Simulation summary

LDA predicts that Cu2TiN2 (P-3m1) has a volume of 9.6 Å³/atom.
Measurements on unstrained AuCl3 (P21/c) find a volume of 26.81 Å³/atom (diffraction). r2SCAN+D3(BJ) predicts that gold trichloride (P21/c) ((001) in-plane biaxial strain of +2.25%) has a volume of 26.4 Å³/atom.
LDA predicts that ordered PuSe0.25S0.75 (Pm-3m) ((001) in-plane biaxial strain of +1.6%) has a volume of 21.6 Å³/atom.
r²SCAN gives CeCu2Pb2 (I4/mmm) a volume of 23.0 Å³/atom.
PET-OMat-S (machine-learned potential) gives Nb3CrAl2B2 (P3m1) a volume of 14.5 Å³/atom.
PBEsol gives HfCo5 (F-43m) a volume of 12.0 Å³/atom.
MACE-MPA-0 (machine-learned potential) gives Ni5Ir (P4/mmm) a volume of 11.6 Å³/atom.
In the lab, CCl3F3Si (C2/m) shows a volume of 21.24 Å³/atom (diffraction). r2SCAN+D3(BJ) gives CCl3F3Si (C2/m) a volume of 20.7 Å³/atom.
rVV10 predicts that MnGeS4 (C2/m) has a volume of 19.0 Å³/atom.
r2SCAN+rVV10 gives Ca6W2N6O (R-3) (at 9 GPa) a volume of 14.8 Å³/atom.
SCAN+rVV10 gives Hf2ZrSe4Te2 (P-3m1) ((0001) in-plane biaxial strain of +0.5%) a volume of 27.3 Å³/atom.
PBEsol gives Rb2ZrBr5Cl (I4mm) a volume of 32.5 Å³/atom.
PBEsol predicts that WSiO4 (Pmmm) (Pmm2 ordered phase, 50% dissimilar pairs) has a volume of 9.7 Å³/atom.
TM predicts that CsCd4Bi3 (P4/mmm) has a volume of 32.4 Å³/atom.
PET-OMat-S (machine-learned potential) predicts that V9S8 (P1) has a volume of 15.0 Å³/atom.
Experiment gives unstrained ZrSi (Cmcm) a volume of 17.49 Å³/atom (diffraction). PBEsol predicts that beta-zirconium monosilicide (uniaxial [001] strain of -1%) has a volume of 17.2 Å³/atom.